{"formula": "CaLu₂H₄O₂", "sg": "Imm2", "xc": "HSE06", "calculated minimum direct band gap [eV]": 3.59}
{"formula": "CsCd4AsS3", "sg": "P3m1", "xc": "HSE06", "calculated minimum direct band gap [eV]": 0.16}
{"formula": "Cs₃Tl(TeO₃)₂", "sg": "P3m1", "xc": "HSE06", "calculated minimum direct band gap [eV]": 3.32, "density [g/cc]": 5.10, "energy relative to the most stable decomposition products [meV/atom]": 31}
{"formula": "CsLuS₂", "sg": "P6₃/mmc", "xc": "HSE06", "calculated minimum direct band gap [eV]": 3.89}
{"formula": "Cs₆OSe₂", "sg": "P3̄m1", "xc": "HSE06+D3", "calculated minimum direct band gap [eV]": 3.23, "density [g/cc]": 5.01, "energy relative to the most stable decomposition products [meV/atom]": -13}
{"formula": "Sc3AsSe2Br2", "sg": "Immm", "xc": "HSE06+D3", "calculated minimum direct band gap [eV]": 1.13, "density [g/cc]": 4.59, "energy relative to the most stable decomposition products [meV/atom]": 28}
{"formula": "LiGeSbTe", "sg": "Pmn21", "xc": "HSE06", "calculated minimum direct band gap [eV]": 0.77, "density [g/cc]": 4.64}
{"formula": "Na2PdTe2", "sg": "Cmc21", "xc": "HSE06", "calculated minimum direct band gap [eV]": 1.63}
{"formula": "BaCd₂As₂", "sg": "P6₃/mmc", "xc": "HSE06", "calculated minimum direct band gap [eV]": 0.60, "experiment": "BaCd2As2 (P-3m1): band gap = 0.73 eV (powder, photoluminescence)"}
{"formula": "Lu₂Si₂O₇", "sg": "Fd3̄m", "xc": "HSE06", "calculated minimum direct band gap [eV]": 7.17, "experiment": "Lu2Si2O7 (C2/m): optical gap = 7.15 eV (10 K, exciton peak in synchrotron VUV luminescence excitation)"}
{"formula": "LiSi₅", "sg": "P3̄m1", "xc": "HSE06", "calculated minimum direct band gap [eV]": 1.83}
{"formula": "Na₅Co₂Al₃O₁₀", "sg": "C2/m", "xc": "HSE06", "calculated minimum direct band gap [eV]": 4.53}
{"formula": "Sr3Ga2TiO8", "sg": "Pc", "xc": "HSE06", "calculated minimum direct band gap [eV]": 3.04}
{"formula": "MgMnI₆", "sg": "R3", "xc": "HSE06", "calculated minimum direct band gap [eV]": 0.69}
{"formula": "LiBH₄", "sg": "F4̄3m", "xc": "HSE06", "calculated minimum direct band gap [eV]": 8.53}
{"formula": "Cs₂BeInBr₅", "sg": "I4/mcm", "xc": "HSE06", "calculated minimum direct band gap [eV]": 4.09}
{"formula": "PmNbO4", "sg": "C2/c", "xc": "HSE06", "remark": "4f levels left out", "calculated minimum direct band gap [eV]": 5.35}
{"formula": "SrCdBiH", "sg": "P3m1", "xc": "HSE06", "calculated minimum direct band gap [eV]": 1.01}
{"formula": "ScTaS4", "sg": "P2/c", "xc": "r2SCAN+rVV10", "calculated minimum direct band gap [eV]": 0.81}
{"formula": "MgTiSb₂O₆", "sg": "R3m", "xc": "HSE06", "calculated minimum direct band gap [eV]": 4.22, "calculated SOC-corrected band gap [eV]": 4.08}
{"formula": "zincblende ZnSe", "xc": "HSE06", "calculated minimum direct band gap [eV]": 2.42, "experiment": "band gap = 2.67 eV (zincblende)"}
{"formula": "rock-salt BaS", "sg": "Fm-3m", "xc": "HSE06", "calculated minimum direct band gap [eV]": 3.19, "experiment": "smallest direct gap = 3.94 eV (NaCl structure, 2 K, at X)"}
{"formula": "Cs₂CrCl₆", "sg": "Fm3̄m", "xc": "r2SCAN+rVV10", "calculated minimum direct band gap [eV]": 0.28}
{"formula": "chalcopyrite CuBS₂", "xc": "HSE06", "calculated minimum direct band gap [eV]": 2.74, "experiment": "optical gap = 3.61 eV (at an unstated temperature, by diffuse reflectance, on a powder)"}
{"formula": "CsCl₂F₇", "sg": "C2/m", "xc": "HSE06", "calculated minimum direct band gap [eV]": 4.82, "density [g/cc]": 2.33, "energy relative to the most stable decomposition products [meV/atom]": 21}
{"formula": "Ba₂PdTiO₆", "sg": "Fm3̄m", "xc": "HSE06", "calculated minimum direct band gap [eV]": 2.18, "density [g/cc]": 6.92, "energy relative to the most stable decomposition products [meV/atom]": 49}
{"formula": "NaTlO₂", "sg": "R3̄m", "xc": "HSE06", "calculated minimum direct band gap [eV]": 1.96, "density [g/cc]": 8.04, "energy relative to the most stable decomposition products [meV/atom]": -136}
{"formula": "TlCuThSe₃", "sg": "Cmcm", "xc": "HSE06", "calculated minimum direct band gap [eV]": 2.42}
{"formula": "AgLuS₂", "sg": "P3̄m1", "xc": "r2SCAN", "calculated minimum direct band gap [eV]": 2.09}
{"formula": "WO3", "sg": "Cc", "xc": "HSE06", "calculated minimum direct band gap [eV]": 4.65, "density [g/cc]": 5.74, "experiment": "WO3 (P21/c): smallest direct gap = 3.5 eV (direct optical gap, photoelectrochemical), density = 7.16 g/cm³ (crystalline, approximate)"}
{"formula": "Pb₂ZrTiO₆", "sg": "R3", "xc": "HSE06", "calculated minimum direct band gap [eV]": 3.93}
{"formula": "CsBiMgSe₃", "sg": "Cmcm", "xc": "HSE06", "calculated minimum direct band gap [eV]": 1.67}